Simulation summary

[PET-OMat-S (machine-learned potential)] monoclinic NiPt4 [C2/m]: volume = 14.8 Å³/atom
[HISS] Rb5KO2Te [P4/mmm]: volume = 37.7 Å³/atom
[PBEsol] rhombohedral LiH [R3m], ε_biax = -3% in the (0001) plane: volume = 7.5 Å³/atom; vs expt.: unstrained LiH (Fm-3m): volume 8.16 Å³/atom (diffraction)
[LDA] Zr2PtAl3 [Cmmm]: volume = 16.9 Å³/atom
[PBEsol] RuZnGa2 [P4/mmm]: volume = 13.9 Å³/atom
[PBEsol+D3] Hg2GeSiAs4 [I-4], +2% uniaxial strain along [001]: volume = 24.0 Å³/atom
[PBEsol] trigonal BaHfAs2O8 [P-3]: volume = 15.5 Å³/atom
[r2SCAN+D3(BJ)] orthorhombic P2S3 [Pnma]: volume = 20.4 Å³/atom
[vdW-DF3-opt2] orthorhombic F [Fmmm], pressure: 2 GPa: volume = 12.4 Å³/atom
[TM] orthorhombic Ba2SrO3 [Cmcm], pressure: 1.5 GPa: volume = 18.8 Å³/atom
[PBEsol] CuAu-ordered CuGaS2: volume = 18.3 Å³/atom; vs expt.: CuGaS2 (I-42d): volume 18.75 Å³/atom (diffraction)
[PBEsol] M'-type LuTaO4, ε_biax = +1.2% in the (100) plane: volume = 11.9 Å³/atom; vs expt.: unstrained LuTaO4 (P2/c): volume 11.92 Å³/atom (diffraction)
[HSE06] tetragonal CsPbI3 [I4/mcm]: volume = 49.8 Å³/atom; vs expt.: CsPbI3 (Pnma): volume 44.39 Å³/atom (293 K, diffraction)
[LDA] TiGeO4 [F-43m]: volume = 21.9 Å³/atom
[AM05] tetragonal AgCuHgSiSe4 [I-4]: volume = 23.8 Å³/atom
[BEEF-vdW] tetragonal SrPdAlSi2 [I-4m2]: volume = 18.9 Å³/atom
[HSE06] monoclinic Mn3Pd2PtNi6 [C2/m] (remark: doubtful: the cell isn't fully relaxed): volume = 13.5 Å³/atom
[PBEsol] orthorhombic Cs2AuAs [Cmcm]: volume = 35.0 Å³/atom
[SevenNet-l3i5 (machine-learned potential)] tetragonal Sn4Pb2SiC [I-4]: volume = 29.5 Å³/atom
[rMS-RPBEl] triclinic CuAgZnSiSTe3 [P1]: volume = 26.0 Å³/atom
[PET-OMat-S (machine-learned potential)] InBPSb [Pmm2]: volume = 21.5 Å³/atom
[rMS-RPBEl] tetragonal CdHgO2 [P4/mmm]: volume = 14.3 Å³/atom; vs expt.: CdHgO2 (C2/m): volume 15.04 Å³/atom (diffraction)
[r2SCAN+SOC] tetragonal Cd3Pt4Zn [I4/mmm]: volume = 16.3 Å³/atom
[HSE06] tetragonal Mo5W3 [P4/mmm]: volume = 15.5 Å³/atom
[PET-OMat-S (machine-learned potential)] rock-salt BaO, ε_biax = +0.5% in the (001) plane: volume = 22.2 Å³/atom
[r²SCAN] trigonal TaSi5C6 [P3m1]: volume = 11.0 Å³/atom
[HSE06] galena (PbS) [Fm-3m], +0.5% uniaxial strain along [110]: volume = 26.6 Å³/atom; vs expt.: unstrained PbS (Fm-3m): volume 26.06 Å³/atom (250 K, diffraction)
[HSE12s] rhombohedral CrMo3Ru2 [R-3m]: volume = 14.3 Å³/atom
[PBEsol] hexagonal Ge3Sn [P-6m2]: volume = 25.7 Å³/atom
[r²SCAN] orthorhombic Ta3PtN [Pmmm]: volume = 14.8 Å³/atom
[r²SCAN] trigonal PdRh2 [P-3m1]: volume = 14.1 Å³/atom
[PBEsol] rhombohedral Ti2GeO [R-3m]: volume = 12.5 Å³/atom